DFT results

crystal; symmetry; system; method; remark; result; experiment
rhombohedral TiMg2GeO6; R3; Bi_Ti center, sublattice concentration 1/4; DFT (LDA); doubtful; ΔE_sub 7.66 eV; -
rhombohedral ZnHgSSe; R3m; (11-20) surface plane, 8.3-Å-thick slab; DFT-HSE06; -; calculated Eg (direct) 2.053 eV; -
rhombohedral CoPdOSe; R3m; (11-20) surface plane, 6.3-Å-thick slab; DFT-PBE; -; work function 4.97 eV; -
tetragonal Ga2NAs; P-4m2; Ga_As^0 center, 32-atom supercell, referenced to the pure elements; DFT-PBE; doubtful; energy of formation 1.11 eV; -
zinc-blende SnC; -; -; SevenNet-l3i5+D3(BJ) (machine-learned potential); -; average volume per atom 16.1 Å³/atom; -
GaGe2SbTe5; P3m1; -; DFT-PBE; -; density of states within about 0.4 eV of the Fermi energy 0.340 states/eV per atom; -
monoclinic C2Si3; Cm; B_Si center (site 2 of 6), 16.7% B substitution; DFT-PBEsol; doubtful; density of states within about 0.4 eV of the Fermi energy 0.143 states/eV per atom; -
monoclinic SnGe3Si2N8; Pm; B_Ge center (site 1 of 3), sublattice concentration 1/6; r2SCAN+D3(BJ); doubtful; "net spin magnetic moment per cell 0.417 μ_B; largest local spin magnetic moment μ_spin 0.124 μ_B"; -
rhombohedral MoS2; -; 2D sheet, 4-layer stack; PET-OMat-S+D3(BJ) (machine-learned potential); -; cleavage energy Ecl 0.50 J m-2; -
TaNbVN3; P3m1; O substituting for N (next to 3 Ta and 3 V), 1 in 12; DFT (LDA); -; density of states within about 0.4 eV of the Fermi energy 0.153 states/eV per atom; -
orthorhombic MoW4; Fmmm; (010) surface plane, 6.7-Å-thick slab; DFT-r2SCAN; doubtful: it includes the strain energy of another functional's geometry; specific surface energy 3.56 J m-2; -
rhombohedral InAl5P5As; R3; -; PET-OMAD-S (machine-learned potential); -; average volume per atom 21.6 Å³/atom; -
trigonal PtSnS2Se2; P3m1; -; PBE+D3(BJ); -; "a 3.707 Å; length of lattice vector c 11.08 Å"; -
tetragonal TiLuN2; P4/mmm; (110) surface plane, 6.7-Å-thick slab; DFT-PBEsol; -; "average nearest-neighbor distance 2.139 Å; extent of the slab's atomic coordinates along the surface normal 4.588 Å; minimum distance between any two atoms 1.980 Å"; -
LuLa; -; (11-20) film, about 11 Å thick, with Sc for the outermost La; optB88-vdW; -; density of states within about 0.2 eV of the Fermi energy 1.853 states/eV per atom; -
Si2CN4; Aea2; (100) surface, 8.3 Å film; MACE-MPA-0 (machine-learned potential); -; specific surface energy 1.24 J m-2; -
LiF; -; V_Li^0 center, in the lithium-rich limit, using a cell of 54 atoms; DFT-PBEsol; -; energy of formation 6.78 eV; -
Ge2Sc2Se2Te3; Cm; (010) surface, 5.7 Å film; DFT-HSE06; -; calculated Eg (direct) 1.879 eV; -
trigonal Si2CGe; P3m1; Sn_Ge center, sublattice concentration 1/9; DFT (LDA); -; density of states within about 0.4 eV of the Fermi energy 0.214 states/eV per atom; -
YS; -; (001) film, about 11 Å thick; DFT-PBEsol; -; density of states within about 0.2 eV of the Fermi energy 0.509 states/eV per atom; -
orthorhombic NiPdGeSi; Pmn2_1; (100) surface plane, 7.0-Å-thick slab; RPBE; doubtful: it includes the strain energy of another functional's geometry; specific surface energy 1.14 J m-2; -
cubic TiZr3C4; Pm-3m; Cl_C center (next to 6 Zr), sublattice concentration 1/16; DFT (LDA); -; density of states within about 0.4 eV of the Fermi energy 0.233 states/eV per atom; -
monoclinic MoWO6; P2_1; Ta_W center, sublattice concentration 1/4; DFT-r2SCAN; doubtful: the moment doesn't fit the electron count, so bands are partly filled on this k-mesh; "calculated largest spacing between adjacent energy levels near the Fermi level 1.587 eV; calculated gap between the highest occupied and lowest unoccupied levels 0.000 eV"; -
orthorhombic Zn2CuNi; Pmmm; (110) surface plane, 4.2-Å-thick slab; DFT-r2SCAN; doubtful: it includes the strain energy of another functional's geometry; specific surface energy 1.36 J m-2; -
TiTaSi2; -; (010)-oriented film, approximately 10 Å thick, indexed in the ordered unit cell, with V on the outermost Ta sites; DFT-PBEsol; -; "DOS at EF 0.445 states/eV per atom; electron spin polarization in an energy window around EF 15.50 %; largest local spin magnetic moment μ_spin 1.378 μ_B"; -
ZnLaSbO; -; (100)-oriented film, approximately 8 Å thick, indexed in the ordered unit cell, with Bi on the outermost Sb sites; DFT-HSE06; -; valence band maximum below the vacuum level 3.07 eV; -
hexagonal BiMn; P6_3/mmc; -; DFT (LDA); -; "density of states within about 0.4 eV of the Fermi energy 0.710 states/eV per atom; electron spin polarization in an energy window around EF -22.00 %; largest local spin magnetic moment μ_spin 3.318 μ_B"; ordered moment 3.8 μB (low-temperature phase (LTP), for Mn, low temperature, approximate, neutron scattering)
Bi3Sb2AsSe3Te6; -; 2D sheet; PET-OMAD-S (machine-learned potential); -; enthalpy of mixing from the two-dimensional end members BiSbSeTe2 and BiAsSeTe2 of the same structure type 7.848 meV per atom; -
Sc3Sb5Te12; -; sheet; HSEsol; doubtful; electron affinity 4.39 eV; -
rutile TiO2; P42/mnm; In substituting for Ti, 1 in 8; AM05; doubtful: it includes the strain energy of another functional's geometry; ΔE_sub 6.76 eV; -
AlPO4; I-4; (100) surface, 7.6 Å film; PET-OMat-S (machine-learned potential); -; specific surface energy 1.11 J m-2; -
tetragonal AlKF4; I-4m2; -; DFT-PBE; -; average volume per atom 16.8 Å³/atom; AlKF4 (P4/mbm): volume 13.06 Å³/atom (diffraction)